Ti4CoPt [P4/mmm] | DFT (PBEsol) | atomic volume: 14.6 Å³ per atom
Sn2WMoTe8 [P3m1] | DFT-LDA | near-Fermi-level density of states (DOS, window half-width ≈ 0.4 eV): 0.390 states/eV per atom
TaRu2RhAl2 [P4mm] | SG4 | near-Fermi-level density of states (DOS, window half-width ≈ 0.2 eV): 0.480 states/eV per atom
Co2Au3In2Bi [Pmm2] | MS-PBEl | near-Fermi-level density of states (DOS, window half-width ≈ 0.2 eV): 0.413 states/eV per atom | spin polarisation in the vicinity of the Fermi level: -25.41 % | maximum local spin moment: 1.649 μ_B
SOCl2 [P21/m] | v2-sregTM (remark: doubtful) | electron band mass: 2.38 m₀
SrAuSi2 [Cmcm] | SevenNet-0 (machine-learned potential) | atomic volume: 21.5 Å³ per atom
Pd6TeSe7 [Cm] | HSEsol | calculated energy gap: 0.00 eV
double perovskite Ba2YSbO6 [Fm-3m] | evGW0@r²SCAN | calculated energy gap: 6.37 eV
δ-AuSn [P63/mmc] | r2SCAN meta-GGA | atomic volume: 23.0 Å³ per atom; vs experiment: volume 22.35 Å³/atom (diffraction)
NaSrHgBi [F-43m], -1.5% equibiaxial strain in (001) | GLLB-SC (remark: doubtful) | m_h* (harmonic average over directions): 0.267 m₀
LaCuV2O7Cl [P4/mmm] | SevenNet-l3i5 (machine-learned potential) | lowest zone-centre optic mode frequency (negative when imaginary): -161.0 cm^-1
In2NP [P3m1], P3m1 order with 25% unlike pairs | PET-OMat-S (machine-learned potential) | atomic volume: 21.0 Å³ per atom
ZrSe2O6 [P-3m1], -1.5% equibiaxial strain in (0001) | r²SCAN+D3(BJ) | electron band mass: 0.89 m₀
Ba3Hf2O7 [I4/mmm] | DFT (PBEsol) | electron band mass: 0.49 m₀
ZnSiO3 [Pmma] | HSE06+BSE | BSE refractive index at 589 nm: 1.777; vs experiment: ZnSiO3 (amorphous): refractive index 1.65 (at 589 nm)
Ta7Ni [I4/mmm] | HSE06 hybrid DFT | near-Fermi-level density of states (DOS, window half-width ≈ 0.2 eV): 0.523 states/eV per atom